Calculated properties

Calculations on tetragonal ordered CdS0.2Te0.8 (I4/mmm, tetragonal) with PET-OMAD-S (machine-learned potential) yield a cell volume per atom of 26 Å3/atom.
With DFT-PBEsol, we obtain for cubic BaHfO6SnSr (F-43m, cubic) a cell volume per atom of 14 Å3/atom.
Experimentally, unstrained B2PrRu3 (hexagonal CeCo3B2 type, P6/mmm) has a = 5.554 Å. With DFT-PBEsol, we obtain for hexagonal B2PrRu3 (P6/mmm, hexagonal) ((0001)-plane biaxial strain: -1%) a length of lattice vector a of 5.422 Å, a lattice parameter c of 2.975 Å, a density ρ of 10.21 g/cm³, a mean nearest-neighbour distance of 2.295 Å, a shortest Ru–neighbor distance in the first coordination shell of 2.159 Å and a longest Ru–X distance (X = first-shell neighbor) of 2.159 Å.
With DFT-r2SCAN, we obtain for monoclinic Au3RbS2 (C2/m, monoclinic) (-2.25% strain along the [010] axis, no transverse cell relaxation) (remark: doubtful) a conduction-band effective mass of 0.72 m_0.
With DFT-PBE, we obtain for Cu2SiP2 (Pmmm) (at 20 GPa) a cell volume per atom of 13 Å3/atom.
With DFT-r2SCAN, we obtain for hexagonal GaLuO3 (P63/mmc, hexagonal) (in the LuAlO3 lattice) a directional harmonic mean hole mass ⟨1/mh*⟩⁻¹ of 1.204 m_0.
Calculations on monoclinic FO2Tl2V (C2/m, monoclinic) with DFT-r2SCAN yield a net spin moment of 0.0 μB/atom.
With DFT-r2SCAN, we obtain for TaNb4C5 (C2/m) (on the lattice of TaNb4N5) a mean nearest-neighbour distance of 2.193 Å and a mean bond length between the C site and its 6 nearest neighbours of 2.213 Å.
With DFT-HSE06, we obtain for tetragonal F2Sn (P41212, tetragonal) (-0.8% axial strain in the [100] direction) (remark: doubtful: it includes the strain energy of another functional's geometry) a strain energy per atom of -0.140 meV per atom.
With PBE0@PBE, we obtain for orthorhombic HfO4Sn (Cmmm, orthorhombic) a calculated minimum direct band gap of 4.651 eV.
With DFT-PBEsol, we obtain for tetragonal Cr3PSi (P-421m, tetragonal) a cell volume per atom of 13 Å3/atom.
Calculations on trigonal Ir3Ru4 (P3m1, trigonal) (-1.5% axial strain in the [11-20] direction) with DFT-PBEsol yield an average strain perpendicular to the loading direction of 0.363 %.
Calculations on a sheet of Pt4SeS7 (+2% biaxial strain in its plane) with MACE-MPA-0 (machine-learned potential) yield a strain energy per atom of 9.075 meV per atom and an average in-plane stress (tensile positive) of 1.937 N/m.
Calculations on PtNi3Cu2Al4 (P3m1) with DFT-PBEsol yield a cell volume per atom of 14 Å3/atom.
Measurements on CsCu2Cl3 (Cmcm) find an optical gap of 4.33 eV (film, 90 K, optical absorption). With GLLB-SC, we obtain for CsCu2Cl3 (Cmcm) (+1.6% biaxial strain in the (001) plane, other dimensions held) a calculated Eg of 4.7 eV.
With DFT (LDA), we obtain for trigonal HfS4Sn (P-3m1, trigonal) ((0001)-plane biaxial strain: -1.2%) a cell volume per atom of 21 Å3/atom.